At the GFN1-xTB (tight binding) level, 4H-Ge (space group P6_3/mmc) ((0001) in-plane biaxial strain of +1.2%) (remark: without LO-TO splitting) shows a highest phonon wavenumber at q = 0 (without LO–TO splitting) of 216 cm^-1. Measurements on Ge (Fd-3m) find a highest zone-centre phonon of 300 cm⁻¹ (at room temperature, by Raman spectroscopy, on intrinsic Ge).

At the SCAN level, full-Heusler Li2NaSb (space group Fm-3m) (remark: doubtful; without LO-TO splitting) shows a highest phonon wavenumber at q = 0 (without LO–TO splitting) of 307 cm^-1.

According to PW91, 2H-Si (-0.5% axial strain in the [1-100] direction) (remark: without LO-TO splitting) has a highest phonon wavenumber at q = 0 (without LO–TO splitting) of 501 cm^-1. In the lab, unstrained Si (4-layer polytype, P63/mmc) shows a highest zone-centre phonon of 516 cm⁻¹ (powder, Raman at room temperature).

At the PET-OMat-S (machine-learned potential) level, ZnFeC2O6 (space group R-3) (remark: without LO-TO splitting) shows a highest phonon wavenumber at q = 0 (without LO–TO splitting) of 1372 cm^-1.